Hf₃Ge₂ (space group No. 127) (-3% biaxial strain in the (110) plane) was studied in CHGNet 0.3.0 (machine-learned potential), where its energy relative to the unstrained cell equals 14.26 meV/atom and its mean in-plane stress, positive in tension equals -4.099 GPa. Within DFT-PBE, ordered Ge₀.₅Si₀.₅O₂ (space group No. 187) is found to have a mean electron effective mass of 0.53 electron masses. AuIn3 (space group P63/mmc) was studied in DFT (LDA), where its calculated band gap equals 0.00 eV. Ge₂SbGaTe₅ (space group No. 156) was studied in rev-vdW-DF2, where its density of states within about 0.2 eV of the Fermi level equals 0.305 states/eV per atom. Within DFT-PBE, Cs₂Se₃ (space group No. 36) (remark: doubtful: it includes the strain energy of another functional's geometry) is found to have a formation energy of -0.80 eV per atom. CuGaAsCl (space group No. 24) was studied in PET-OMat-S (machine-learned potential), where its volume equals 23.0 Å³ per atom. TaW₃Ge₂Si₆ (space group No. 8) was studied in DFT-PBEsol, where its volume equals 14.0 Å³ per atom. Within MACE-MPA-0 (machine-learned potential), MoPtMn₂ (space group No. 216) (remark: without LO-TO splitting) is found to have a highest zone-center phonon frequency of 169 cm⁻¹. Nb6ZnSn (space group Pm-3) was studied in MACE-MPA-0 (machine-learned potential), where its lowest optical phonon at the zone centre (negative if imaginary) equals 53.10 cm⁻¹. ordered Ta₀.₅Nb₀.₅C (space group No. 174) was studied in DFT-PBE, where its volume equals 12.3 Å³ per atom. Measurements on Al (Fm-3m) find a volume of 16.41 Å³/atom (diffraction). Al (aluminum) (space group No. 229) was studied in revPBE, where its volume equals 17.2 Å³ per atom. Within DFT-PBE, CoZnOS (space group P3m1) (+1.2% biaxial strain in the (0001) plane) is found to have a density of states within about 0.2 eV of the Fermi level of 0.260 states/eV per atom, a mean Fermi velocity of 1.497 10⁵ m/s, a spin polarisation near the Fermi level of -85.13 % and a largest spin moment on one atom of 2.581 μB. AuAsF₄ (space group No. 65) was studied in HSE06@PBE, where its calculated band gap equals 1.71 eV. Within DFT-r2SCAN, Sr₃TiV₂O₉ (space group No. 164) is found to have a net magnetic moment of 0.13 μB per atom. Within DFT-PBEsol, ordered AlP₀.₅Sb₀.₅ (space group No. 160) (-2.4% biaxial strain in the (11-20) plane) is found to have a volume of 23.9 Å³ per atom. SrCuOS (space group No. 6) (-1% uniaxial strain along [100]) was studied in DFT (LDA), where its lattice constant a equals 6.312 Å, its lattice constant b equals 3.377 Å, its lattice constant c equals 6.441 Å, its density equals 4.963 g/cm³, its mean distance to the nearest neighbour equals 2.104 Å and its shortest distance from S to its first shell of neighbours equals 2.139 Å.